(0001)-oriented GaAs surface (R3̄m), 13.3 Å slab by WC → electron work function 4.0 eV [expt.: GaAs (zincblende, F-43m): work function 4.7 eV (300 K)]
(001)-oriented alpha-cristobalite SiO₂ surface, 8.8 Å slab by PBEsol → calculated Eg (direct) 3.653 eV [expt.: bulk SiO2 (P42/mnm): optical gap 8.75 eV (single crystal, 290 K, optical absorption threshold)]
(110)-oriented Ti₂AgCu surface (P4mm), 4.5 Å slab by PBEsol → γ_surf 1.9 J/m2
Cd₂Zn₃S₃Te₂ (R3m), point defect Cl_Te (site 2 of 2), 1/8 substitution by LDA (remark: doubtful: it includes the strain energy of another functional's geometry) → ΔE_sub 0.1 eV
(110)-oriented CoRh surface (P4/mmm), 5.6 Å slab by PBE → average DOS within approximately ±0.2 eV of the Fermi level 1.756 states/eV per atom, spin polarisation near the Fermi level -23.19 %, largest atomic spin magnetic moment 1.844 μB
LaScO₃ (R3̄c) by PBEsol → orientationally averaged electronic relative permittivity εr,∞ 5.122, isotropically averaged refractive index n(λ → ∞) 2.263, Δn (ne − no) -0.108 [expt.: LaScO3 (Pnma): refractive index 2.11 (film, ellipsometry at 400 nm)]
half-Heusler TiNiSn (F-43m) by MACE-MPA-0+D3(BJ) (machine-learned potential) → atomic volume 17 Å^3/atom [expt.: volume 17.47 Å³/atom (diffraction)]
(100)-oriented RuNiGe₂ surface (Pmn2₁), 9.4 Å slab by PET-OMat-S (machine-learned potential) → γ_surf 1.4 J/m2